{"compound": "trigonal WZrS₂Te₂", "space_group": "P3m1, No. 156", "system": "external pressure of 4 GPa", "method": "r2SCAN+rVV10", "cell volume per atom [Å^3/atom]": 22.1}
{"compound": "YTiNO2", "space_group": "I212121", "method": "HSE06", "cell volume per atom [Å^3/atom]": 11.4}
{"compound": "YZn3Al4", "space_group": "P4/mmm", "method": "LDA", "cell volume per atom [Å^3/atom]": 17.2}
{"compound": "trigonal GeSiC", "space_group": "P3m1, No. 156", "system": "external pressure of 6 GPa", "method": "PET-OMat-S (machine-learned potential)", "cell volume per atom [Å^3/atom]": 13.5}
{"compound": "orthorhombic Al₄CuPtSc₂", "space_group": "Amm2, No. 38", "method": "PET-MAD-S 1.6 (machine-learned potential)", "cell volume per atom [Å^3/atom]": 16.8}
{"compound": "trigonal Mo₂AlNaO₈", "space_group": "P3̄m1, No. 164", "experiment": "Mo2AlNaO8 (C2/c): volume = 14.07 Å³/atom (diffraction)", "method": "HSE06", "cell volume per atom [Å^3/atom]": 14.2}
{"compound": "ZrTiB4", "space_group": "Immm", "method": "PBEsol", "cell volume per atom [Å^3/atom]": 9.3}
{"compound": "tetragonal SnAg₂Au", "space_group": "I4̄m2, No. 119", "method": "r2SCAN", "cell volume per atom [Å^3/atom]": 18.9}
{"compound": "beta-MoB", "space_group": "Cmcm", "experiment": "MoB (I41/amd): volume = 10.23 Å³/atom (diffraction)", "method": "PET-OMat-S (machine-learned potential)", "cell volume per atom [Å^3/atom]": 10.4}
{"compound": "rhombohedral Lu₂MgSiO₆", "space_group": "R3̄, No. 148", "method": "r2SCAN", "cell volume per atom [Å^3/atom]": 10.1}
{"compound": "monoclinic AgSbO₃", "space_group": "C2/m, No. 12", "experiment": "AgSbO3 (Fd-3m): volume = 13.44 Å³/atom (298 K, diffraction)", "method": "BEEF-vdW", "cell volume per atom [Å^3/atom]": 15.0}
{"compound": "rhombohedral Mo₂TiSi₂C₅", "space_group": "R3m, No. 160", "system": "biaxially strained by +1% in the (0001) plane", "method": "PET-OMAD-S (machine-learned potential)", "cell volume per atom [Å^3/atom]": 11.8}
{"compound": "monoclinic MoWNb₂C₄", "space_group": "Cm, No. 8", "method": "HISS+SOC", "cell volume per atom [Å^3/atom]": 10.7}
{"compound": "tetragonal Co₃CdO₄", "space_group": "P4̄m2, No. 115", "method": "PBEsol", "remark": "not the ground state", "cell volume per atom [Å^3/atom]": 11.9}
{"compound": "orthorhombic GaPtYSr", "space_group": "Amm2, No. 38", "method": "r2SCAN-L", "cell volume per atom [Å^3/atom]": 26.0}
{"compound": "Sc2Pt2Zn", "space_group": "C2/m", "method": "r2SCAN", "cell volume per atom [Å^3/atom]": 18.0}